Q: What does PBE give for Nb<sub>3</sub>Mn<sub>4</sub>RuC<sub>2</sub> [P4/mbm]?
A: The largest spin moment on one atom is 0.010 μB.

Q: What does GW (G0W0 from PBE) give for ordered In<sub>0.5</sub>Al<sub>0.5</sub>N [P3m1] (cell parameters taken from ScAlN<sub>2</sub>)?
A: The theoretical band gap is 1.63 eV.
As measured, In0.5Al0.5N (alloy, wurtzite, P63mc) has an optical gap of 2.56 eV (film, sputtered on sapphire, degenerate n-type 10^20-10^21 cm-3, Burstein-Moss shifted).

Q: What does PBEsol give for a sheet of GaSe (+1.6% biaxial strain in its plane)?
A: The lowest optical phonon at the zone centre (negative if imaginary) is 53.26 cm⁻¹.

Task: estimate the LAK result for Sc<sub>2</sub>BiFeO<sub>6</sub> [Cm] (remark: doubtful: it includes the strain energy of another functional's geometry).
Answer: formation energy -2.57 eV/atom

Q: What does r2SCAN give for ordered Hf<sub>0.25</sub>Zr<sub>0.75</sub>O<sub>2</sub> [C222]?
A: The theoretical band gap is 4.54 eV.

Q: What does PET-OMat-S (machine-learned potential) give for CuAu-I-type PtMn (+2% [001] uniaxial strain) (remark: doubtful: it relaxed to a cell whose proportions differ from the given one's by over 8%)?
A: The energy relative to the unstrained cell is 2.153 meV/atom and the uniaxial stress, positive in tension is 2.340 GPa.

Task: estimate the PBE result for CaF2 [Pnma].
Answer: volume 12.9 Å³/atom
Experimentally, CaF2 (Fm-3m) has a volume of 13.58 Å³/atom (diffraction).

Q: What does r2SCAN give for GaAlO<sub>3</sub> [Pmn2<sub>1</sub>]?
A: The electron effective mass is 0.41 m_e.

Task: estimate the PET-OMat-S (machine-learned potential) result for MnCoP [Pnma] ((100) plane strained biaxially by -1%).
Answer: energy relative to the unstrained cell 2.538 meV/atom and mean in-plane stress, positive in tension -3.658 GPa

Q: What does PET-MAD-S 1.6 (machine-learned potential) give for Cs<sub>2</sub>Cu<sub>2</sub>TiSe<sub>4</sub> [P4<sub>2</sub>/mcm] ((001) in-plane biaxial strain of -3%, no out-of-plane cell relaxation)?
A: The energy relative to the unstrained cell is 12.76 meV/atom and the mean in-plane stress, positive in tension is -2.668 GPa.

Q: What does GFN1-xTB (tight binding) give for CuPt-ordered In<sub>0.5</sub>Ga<sub>0.5</sub>P [R3m] ((10-10) plane strained biaxially by -3.6%)?
A: The lowest optical phonon at the zone centre (negative if imaginary) is 40.61 cm⁻¹.

Task: estimate the PBEsol result for LiAl<sub>7</sub> [P-6m2].
Answer: density of states within about 0.2 eV of the Fermi level 0.378 states/eV per atom

Task: estimate the rSCAN result for 2H-WSSe (remark: doubtful: it includes the strain energy of another functional's geometry).
Answer: formation energy -0.77 eV/atom

Q: What does PET-OMAD-S (machine-learned potential) give for Si8C7Ge [Pm]?
A: The formation energy is -0.05 eV/atom.

Q: What does PBE give for NdOCl [Cmme] (+1% [100] uniaxial strain)?
A: The longest distance from O to its first shell of neighbours is 2.342 Å and the mean transverse strain is -0.343 %.

Q: What does PBEsol give for ordered In<sub>0.25</sub>Ga<sub>0.25</sub>Al<sub>0.5</sub>P [R3m] ((0001) plane strained biaxially by -1%)?
A: The strain normal to the (0001) plane is 0.562 %.

Task: estimate the PET-OMat-S (machine-learned potential) result for SrIn<sub>2</sub>Si<sub>2</sub> [I4/mmm] (remark: without LO-TO splitting).
Answer: highest zone-center phonon 371 cm-1

Q: What does PBEsol give for Si2GeO6 [C2] (+2.4% biaxial strain in the (001) plane, other dimensions held)?
A: The electron effective mass is 0.54 m_e.

Q: What does PET-MAD-S 1.6+D3(BJ) (machine-learned potential) give for In3GaSe3S [P3m1] (+1.5% biaxial strain in the (0001) plane) (remark: without LO-TO splitting)?
A: The highest zone-center phonon is 278 cm-1.

Q: What does PBEsol give for Li<sub>2</sub>CdSrH<sub>6</sub> [P4/mmm]?
A: The lowest optical phonon at the zone centre (negative if imaginary) is -233.1 cm⁻¹.

Q: What does r2SCAN give for Ca<sub>2</sub>RhO<sub>4</sub> [Cmce]?
A: The density is 4.712 g/cm³, the mean distance to the nearest neighbour is 2.071 Å, the lattice constant a is 12.47 Å, the lattice constant b is 5.284 Å, the lattice constant c is 5.286 Å and the mean distance from the Rh site to its 6 nearest neighbours is 1.978 Å.

Task: estimate the HSE06 result for GaB<sub>2</sub>N<sub>2</sub>P [P3m1].
Answer: theoretical smallest direct gap 2.237 eV

Task: estimate the r2SCAN result for ordered Ga<sub>0.4</sub>Al<sub>0.6</sub>Sb [Imm2] ((100) plane strained biaxially by -2.25%).
Answer: theoretical band gap 0.89 eV

Task: estimate the LDA result for TiMoGe<sub>2</sub> [P-6m2] ((0001) plane strained biaxially by +2.4%).
Answer: density of states within about 0.2 eV of the Fermi level 0.662 states/eV per atom, mean Fermi velocity 3.568 10⁵ m/s, energy relative to the unstrained cell 8.218 meV/atom and mean in-plane stress, positive in tension 3.147 GPa

Task: estimate the r2SCAN result for Pb<sub>3</sub>Zr<sub>2</sub>TiO<sub>9</sub> [Amm2].
Answer: hole mass (harmonic mean over directions) 0.584 m_e

Q: What does LDA give for HfWO4 [Pc] (-0.5% biaxial strain in the (001) plane)?
A: The volume is 10.5 Å³/atom.

Q: What does PBE give for B20 RuSi (+1.5% [001] uniaxial strain)?
A: The density is 8.022 g/cm³, the mean distance to the nearest neighbour is 2.402 Å, the shortest distance from Ru to its first shell of neighbours is 2.402 Å, the longest distance from Ru to its first shell of neighbours is 2.914 Å and the mean transverse strain is -0.519 %.
Measurements on unstrained RuSi (FeSi type, P213) find a density of 8.25 g/cm³.

Task: estimate the MACE-MPA-0 (machine-learned potential) result for Ru<sub>7</sub>Rh<sub>2</sub>Pt<sub>5</sub> [P3m1] (remark: without LO-TO splitting).
Answer: highest zone-center phonon 254 cm-1

Q: What does rev-vdW-DF2 give for orthorhombic Li<sub>2</sub>NiO<sub>2</sub>?
A: The elastic Debye temperature is 578.1 K.

Q: What does PBEsol give for AuI [P6<sub>3</sub>mc] (remark: doubtful)?
A: The volume is 32.3 Å³/atom.
As measured, AuI (P42/ncm) has a volume of 32.48 Å³/atom (diffraction).

Task: estimate the PBEsol result for Nb<sub>3</sub>CoNi<sub>4</sub>Si<sub>4</sub> [Pm].
Answer: mean distance from the Nb site to its first shell of neighbours 2.831 Å

Q: What does PBE+D3 give for wurtzite ZnO [P63mc] (+0.75% uniaxial strain along [11-20]) (remark: without LO-TO splitting)?
A: The highest zone-center phonon is 524 cm-1.
Experimentally, ZnO (P63mc) has a highest zone-centre phonon of 552 cm⁻¹ (the silent B1 mode, at 10 K, by inelastic neutron scattering, on a single crystal).